Formula & Space group & Method & Result & observed \\
\hline
C24H32Br2N4O6 & P-1 & r2SCAN+rVV10 & K/μ 2.09; longitudinal sound velocity 3.54 km/s; transverse sound velocity 1.91 km/s; Debye sound velocity v_D 2.14 km/s; Θ_D 304 K; κ_ph,min 0.94 W/m-K & - \\
Nb5 Rh2 Ta4 & C2/m & r2SCAN meta-GGA & incompressibility 208 GPa & - \\
Be4 Na10 O17 Si4 & P-43m & r2SCAN meta-GGA & K/μ 1.93; longitudinal sound velocity 6.73 km/s; transverse sound velocity 3.73 km/s; Debye sound velocity v_D 4.15 km/s; Θ_D 557 K; κ_ph,min 1.6 W/m-K & - \\
Cl8 Hg2 Pd1 Rb2 & C2/m & r2SCAN+rVV10 & effective mass of holes at 2° to the c-axis 4.9 m0; hole effective mass along the b axis 8.9 m0; hole effective mass m_h* at 2° from the (100) normal 34 m0 & - \\
La6Bi3AsTe2 & C2/m & r2SCAN+rVV10 & formation energy from the elements -1.59 eV/atom & - \\
Au1 Mn5 S8 & F-43m & r2SCAN meta-GGA & modulus of rigidity 12.1 GPa; E-modulus 34.6 GPa; Poisson ratio 0.42; density 4.61 g/cm³; bulk modulus 76.6 GPa; elastic anisotropy index Aᵁ 26 & - \\
Cl12 Cu6 K1 & R-3 & r2SCAN meta-GGA & average copper spin moment with its induced spin polarisation included 0.83 μB & - \\
Cu1 H4 O6 P2 & P21/c & r2SCAN meta-GGA & maximum local spin magnetic moment μ_spin within a sphere 0.73 μB; energy by which the best altermagnetic configuration is favored over the best non-altermagnetic one -3.1 meV per magnetic atom & - \\
C8H9F2N3O4 & P21 & r2SCAN+rVV10 & 2p orbital population per C atom (occupied states) 2.3; mean energy of the filled carbon 2p states measured from the valence band edge -5.56 eV; 1s orbital population per H atom (occupied states) 0.7; mean energy of the filled hydrogen 1s states measured from the valence band edge -5.53 eV; 2p orbital population per O atom (occupied states) 4.6; mean energy of the filled oxygen 2p states measured from the valence band edge -3.07 eV & - \\
AlPNCl5 & P-1 & r2SCAN+rVV10 & average partial charge on aluminum by Bader partitioning 2.49 e; average partial charge on phosphorus by Bader partitioning 3.15 e; average partial charge on nitrogen by Bader partitioning -2.25 e; average partial charge on chlorine by Bader partitioning -0.68 e & - \\
As1 B1 Rh3 Sr1 & Cmcm & r2SCAN meta-GGA & volume per atom 17.1 Å³/atom & - \\
Ca5 Ge3 & I4/mcm & r2SCAN meta-GGA & resistivity–mean free path product along the worst axis 200 ×10⁻¹⁶ Ω m² & - \\
Ba1 Mn1 S3 & C2/c & r2SCAN meta-GGA & net magnetic moment μ 0.00 μB/atom & - \\
kanonaite (MnAlSiO5) & - & r2SCAN+U shifted to the HSE06 gap & refractive index in the long-wavelength limit 1.74; optical dielectric constant 3.03; index of refraction at 589 nm 1.77; optical anisotropy Δn in the long-wavelength limit 0.118; birefringence at 589 nm 0.128; V-number 31 & - \\
(N2H5)2(C6O4Cl2) & P21/c & r2SCAN+rVV10 & electron effective mass along the a axis 4.3 m0; b-axis electron effective mass 14 m0 & - \\
B4 Os3 Sc1 & Cmcm & r2SCAN meta-GGA & interband imaginary permittivity ε″ at 0.5 eV 1.7; interband imaginary permittivity ε″ at 0.75 eV 3.2; interband imaginary permittivity ε″ at 1 eV 4.8; interband imaginary permittivity ε″ at 1.25 eV 9.8; interband imaginary permittivity ε″ at 1.5 eV 11; interband imaginary permittivity ε″ at 2 eV 15 & - \\
H7 N2 O4 P1 & P212121 & r2SCAN+rVV10 & volume per atom 8.0 Å³/atom & volume = 8.42 Å³/atom (diffraction) \\
Hf4InGaP2 & P-6m2 & r2SCAN meta-GGA & D(E_F) with spin-orbit interaction 0.34 per eV per atom & - \\
PaI4 & C2/c & r2SCAN+rVV10 shifted to the HSE06 gap & principal refractive index at 589 nm (40° from a) 2.04; refractive index n_b at 589 nm 2.10; RI at 589 nm (41° from the c axis) 2.11 & - \\
Cu2 In2 S1 Se3 & C2 & r2SCAN meta-GGA & E_g (r2SCAN, no SOC) 0.15 eV & CuInSe1.5S0.5 (alloy, I-42d): band gap = 1.1 eV (film, 295 K, optical transmission) \\
SrZn3Al2 & P6/mmm & r2SCAN meta-GGA & average partial charge on strontium by Bader partitioning 1.28 e; average partial charge on zinc by Bader partitioning -0.85 e; average partial charge on aluminum by Bader partitioning 0.64 e & - \\
Pb2 S4 Si1 & P21/c & r2SCAN meta-GGA & elastic constant C11 31.3 GPa; elastic constant C12 6.8 GPa; elastic constant C13 16.4 GPa; elastic constant C22 36.1 GPa; elastic constant C23 9.7 GPa; elastic constant C33 44.5 GPa & - \\
Au1 Ba1 In5 & P4/mmm & r2SCAN meta-GGA & closest Au–In contact distance 2.91 angstrom; nearest-neighbour In–In distance 3.08 angstrom; closest Ba–In contact distance 3.45 angstrom & - \\
C6H9NO7S & P-1 & HSE06 hybrid DFT & theoretical energy band gap 4.23 eV & - \\